Calculated properties

* Ti4Ru2Fe4Ir2Zn3Ga (space group Fmm2), at 2 GPa: PBEsol atomic volume 12.9 Å^3/atom
* IrSnS₄ (space group P2/m, No. 10): HSE06+D3(BJ) atomic volume 18.0 Å^3/atom
* Au₂InSb (space group P2₁/m, No. 11), P21/m order with 40% unlike pairs: PBEsol atomic volume 21.4 Å^3/atom
* Sc₄In₃N₇ (space group I4/mmm, No. 139), +1% biaxial strain in the (001) plane: PET-MAD-S 1.6 (machine-learned potential) atomic volume 12.0 Å^3/atom
* RbSbTe₂ (space group R3m, No. 160): r2SCAN atomic volume 37.8 Å^3/atom
* Zr₂Se₃ (space group R3̄, No. 148): r2SCAN (remark: doubtful) atomic volume 23.7 Å^3/atom
* V2CoNi2Si4 (space group P3m1): r2SCAN atomic volume 13.3 Å^3/atom
* O3-sodium cobalt oxide (space group R3̄m, No. 166), +1% uniaxial strain along [1-100]: PET-OMat-S (machine-learned potential) atomic volume 9.7 Å^3/atom
* rock-salt HfN (space group Fm-3m): LDA atomic volume 11.2 Å^3/atom [lab value: volume = 11.53 Å³/atom (diffraction)]
* C₆NH₆Br₃ (space group P2₁/m, No. 11), -1% biaxial strain in the (001) plane: rev-vdW-DF2 atomic volume 13.7 Å^3/atom [lab value: unstrained C6NH6Br3 (P21/m): volume = 14.00 Å³/atom (133 K, diffraction)]
* C12H16CdN2S8 (space group C2/m), +0.8% biaxial strain in the (010) plane: rVV10 atomic volume 13.7 Å^3/atom
* Sr₂Cu₂Al (space group R3̄m, No. 166), -1.2% biaxial strain in the (0001) plane: r2SCAN atomic volume 28.6 Å^3/atom